Within GW (G0W0@r²SCAN), HoNbO4 in C2/c (remark: 4f levels left out) is found to have a computed electronic band gap of 5.77 eV. Measurements on it find a band gap of 4.9 eV (monoclinic fergusonite, powder, 300 K, diffuse reflectance).

Within HSE06, Li15CuAl16O32 in P3m1 is found to have a computed electronic band gap of 5.42 eV.

Ga15Si2N15 in R3m, no. 160 was studied in HSE06, where its computed electronic band gap equals 1.56 eV.

Within DD-r²SCANH, γ-P3N5 in Imm2 is found to have a computed electronic band gap of 4.90 eV. Experiment gives P3N5 (amorphous) an optical gap of 5.1 eV (film, approximate value).

Within HSE06, NaMgAlB26C6N20 in P3, no. 143 is found to have a computed electronic band gap of 0.72 eV.

CsTaAs2 in C2/c was studied in HSE06, where its computed electronic band gap equals 0.24 eV.

Within r²SCANh, BiSc(BO3)2 in R-3, no. 148 is found to have a computed electronic band gap of 4.99 eV.

Within HSE06, MgSn2F10·2H2O in P-1, no. 2 is found to have a computed electronic band gap of 7.01 eV.

Within r2SCAN, bixbyite In2O3 in Ia-3 (no spin) is found to have a computed electronic band gap of 1.66 eV. In the lab, In2O3 (Ia-3) shows a band gap of 2.95 eV (ceramic, diffuse reflectance).

Within evGW0, In7AlP8 in F-43m is found to have a computed electronic band gap of 1.80 eV.

In5As3P2 in C2, no. 5 was studied in HSE06, where its computed electronic band gap equals 0.73 eV. Experiment gives In5As3P2 (alloy, F-43m) a band gap of 0.79 eV (film, 77 K, photoluminescence).

Within r²SCAN+rVV10, BaLaHOF2 in P4/nmm, no. 129 is found to have a computed electronic band gap of 2.71 eV.

CuV3O9 in C2/c, no. 15 was studied in HSE06, where its computed electronic band gap equals 2.25 eV.

Mg16Ge10Si6AsN31 in P1, no. 1 was studied in r2SCAN, where its computed electronic band gap equals 2.96 eV.

YCuSe2 in P3m1, no. 156 was studied in DD-r²SCANH with spin-orbit coupling, where its computed electronic band gap equals 1.99 eV.

Within HSE06, Li2Te7 in P-3m1, no. 164 is found to have a computed electronic band gap of 0.00 eV.

zinc-blende MgSe in F-43m (start: r²SCAN) was studied in GW (G0W0@r²SCAN), where its computed electronic band gap equals 4.63 eV. In the lab, it shows a band gap of 4.05 eV (zinc blende, 300 K).

Al2VO4(PO4) in C2, no. 5 was studied in GW (G0W0@r²SCAN), where its computed electronic band gap equals 7.24 eV.

Cs2InBr3F2 in P4/mmm, no. 123 was studied in HSE06, where its computed electronic band gap equals 4.02 eV.

Within DD-RSH-CAM, Mg3BeS4 in Pmn21, no. 31 is found to have a computed electronic band gap of 5.68 eV.

In2AlAs3 in Cmc21, no. 36 was studied in DD-RSH-CAM with spin-orbit coupling, where its computed electronic band gap equals 1.18 eV.

Within r2SCAN, Ti9Ta11Ge8C16 in R-3m, no. 166 is found to have a computed electronic band gap of 0.00 eV.

Hf3NbC4 in Pm-3m, no. 221 was studied in r2SCAN, where its computed electronic band gap equals 0.00 eV.

RbRhSnO4 in P21/m was studied in r2SCAN, where its computed electronic band gap equals 2.00 eV.

Li4Sr4Ga3AlN8 in Pm, no. 6 was studied in DD-RSH-CAM with spin-orbit coupling, where its computed electronic band gap equals 3.86 eV.

InClF2 in C2221, no. 20 was studied in r2SCAN, where its computed electronic band gap equals 3.18 eV.

Ca2Si3O8 in P21/c, no. 14 was studied in HSEsol, where its computed electronic band gap equals 6.22 eV.

Within HSE06, BaSr3Ti4O12 in P4/mmm is found to have a computed electronic band gap of 3.32 eV. Measurements on Ba0.25Sr0.75TiO3 (alloy, Pm-3m) find a band gap of 3.4 eV (film, UV-vis spectrophotometry).

Cu2MgSn3S8 in R-3m, no. 166 was studied in HSE06, where its computed electronic band gap equals 1.44 eV. In experiments on Cu2MgSn3S8 (cubic, Fd-3m), the band gap is 1.65 eV (powder).

CoAl3O6 in Cm was studied in HSE06, where its computed electronic band gap equals 4.22 eV.

Within HSE06, inverse Heusler Sc2FeSi is found to have a computed electronic band gap of 0.39 eV.

Within r2SCAN, Sr2CaNiCu2 in Cmcm, no. 63 is found to have a computed electronic band gap of 0.00 eV.